Crystal	Space group	System	Functional	Remark	Result	lab value
Ni3Si (trinickel silicide)	No. 221	-	r2SCAN meta-GGA	doubtful: it includes the strain energy of another functional's geometry	formation energy -0.44 eV/atom	formation enthalpy = -35.5 kcal/mol (298 K)
hcp rhenium	-	10 GPa	EAM (force field)	-	volume 14.3 Å³/atom	Re (P63/mmc) at ambient pressure: volume = 14.71 Å³/atom (diffraction)
MoS2Se2W	-	atomically thin sheet, biaxial strain ε∥ = +2.25%	PET-OMat-S (machine-learned potential)	-	energy relative to the unstrained cell 13.04 meV/atom; mean in-plane stress, positive in tension 2.958 N/m	-
InN2Sc	No. 166	-	DFT-LDA	-	hole mass (harmonic mean over directions) 0.399 m_e; shear modulus (Hill average) 116.7 GPa; Young's modulus (Hill average) 295.5 GPa; elastic constant C11 409.0 GPa; elastic constant C12 124.1 GPa	-
Fe2GaMn	No. 139	+1.5% biaxial strain parallel to (001)	GGA-PBEsol	doubtful	energy relative to the unstrained cell 5.194 meV/atom	-
W7Nb	P-4m2	-	r2SCAN meta-GGA	-	volume 16.4 Å³/atom	-
Sn3Si2GeS12	P1	-	SevenNet-0 (machine-learned potential)	-	formation energy -0.37 eV/atom	-
body-centered cubic molybdenum	-	-	GGA-PBEsol	-	density of states within about 0.2 eV of the Fermi level 0.620 states/eV per atom; mean Fermi velocity 7.967 10⁵ m/s; shear modulus (Hill average) 127.7 GPa; Young's modulus (Hill average) 332.9 GPa; elastic constant C11 499.5 GPa; elastic constant C12 172.8 GPa	shear modulus = 126 GPa (bcc), Young's modulus = 324 GPa (bcc), C11 = 463.7 GPa (single crystal, 273 K), C12 = 176 GPa (bcc)
FeMnNi	No. 156	-	DFT-LDA	-	formation energy -0.05 eV/atom	-
lonsdaleite (carbon)	-	-1% biaxial strain parallel to (0001)	MACE-MPA-0 (machine-learned potential)	-	lowest optical phonon at the zone centre (negative if imaginary) 568.5 cm⁻¹	-
HfN4Nb2Zr	No. 10	+0.8% biaxial strain parallel to (001)	GGA-PBE	-	density of states within about 0.2 eV of the Fermi level 0.347 states/eV per atom	-
Al2AsSb	No. 123	1 GPa	TPSS	-	density of states within about 0.2 eV of the Fermi level 0.512 states/eV per atom	-